{"compound": "Rb2O6BrCl", "space_group": "Cm", "system": "on the lattice of Cs2O6BrCl", "method": "DFT-PBEsol", "calculated VBM–CBM gap [eV]": 4.2}
{"compound": "cubic GeTe", "method": "RPBE", "calculated VBM–CBM gap [eV]": 0.5, "experiment": "GeTe (distorted rock salt, R3m): band gap = 0.6 eV"}
{"compound": "ordered Sc0.5In0.25Al0.25N", "space_group": "#10", "system": "under +3.6% shear between [100] and [010]", "method": "DFT-PBEsol", "calculated VBM–CBM gap [eV]": 1.3}
{"compound": "cubic AlF3", "method": "hybrid DFT (HSE06)", "calculated VBM–CBM gap [eV]": 9.9, "experiment": "AlF3 (R-3c): band gap = 11.0 eV (approximate value)"}
{"compound": "corundum-type In2O3", "method": "DFT (r2SCAN)", "calculated VBM–CBM gap [eV]": 1.8, "experiment": "optical gap = 3.08 eV (rhombohedral (corundum-type), from the matched diffraction card and hexagonal indexing, powder, UV-visible absorption)"}
{"compound": "ordered Mg0.25Zn0.75O", "space_group": "#156", "system": "ε_[0001] = -2%, uniaxial", "method": "PBE+D4", "calculated VBM–CBM gap [eV]": 1.2, "experiment": "Mg0.25Zn0.75O (alloy, P63mc): band gap = 3.83 eV (film, optical absorption)"}
{"compound": "Na2La2Ti3O10", "space_group": "I4/mmm", "method": "hybrid DFT (HSE06)", "calculated VBM–CBM gap [eV]": 3.6, "experiment": "band gap = 3.5 eV (powder)"}
{"compound": "epsilon-Ti2N", "method": "DFT-PBE", "calculated VBM–CBM gap [eV]": 0.0}